First-principles data

Q: What does r2SCAN+rVV10 give for a (102)-oriented surface of LaPt$_2$Si$_2$ [P4/nmm]?
A: The surface energy is 1.7 J/m2.

Task: estimate the r2SCAN+rVV10 result for Ag$_2$BeSnSe$_4$ [I-42m].
Answer: bulk modulus 59 GPa

Q: What does an independent-particle absorption spectrum (r2SCAN, shifted to HSE06's gap) give for Na2ZnNb(PO4)3 [Cc] (gap: HSE06, wavelength: 589, thickness: 500)?
A: The computed height of the onset of absorption above the band gap is 0.10 eV, the refractive index at 589 nm is 1.76 and the birefringence at 589 nm is 0.016.

Task: estimate the r2SCAN+rVV10 result for PbBi$_2$Se$_4$ [R-3m].
Answer: exfoliation energy 18.6 meV/Å² and exfoliation energy without the dispersion term 3.96 meV/Å²

Q: What does r2SCAN+rVV10 give for a (10-14)-oriented surface of BiI3-type vanadium(III) bromide?
A: The surface energy is 0.3 J/m2.

Task: estimate the vdW-DF-cx result for 4Hc-TaSe2 [P63mc].
Answer: density 8.79 g/cm³, energy above competing phases -52 meV/atom and states at Fermi level 0.85 per eV per atom
Experiment gives TaSe2 (α) a density of 8.6 g/cm³.

Task: estimate the r2SCAN meta-GGA result for ScRh$_2$Sn$_2$ [Pmmn].
Answer: computed band gap 0.0 eV

Q: What does r2SCAN meta-GGA give for Sc$_3$Co$_2$In$_4$ [P-6]?
A: The bulk modulus is 83 GPa.

Task: estimate the r2SCAN meta-GGA result for metamunirite (sodium metavanadate).
Answer: volume 14 Å³/atom
When it is measured, the volume is 13.85 Å³/atom (diffraction).

Task: estimate the r2SCAN+rVV10 result for the (123) surface of Zn2SiSe4 [I-4].
Answer: surface energy 0.7 J/m2

Q: What does r2SCAN+rVV10 give for Ge4Se3S [Pmn21]?
A: The density is 5.21 g/cm³, the energy above competing phases is 75 meV/atom and the cohesive energy is 3.61 eV/atom.

Q: What does r2SCAN meta-GGA give for a (20-25)-oriented surface of PdAu$_6$ [R-3m]?
A: The surface energy is 1.2 J/m2.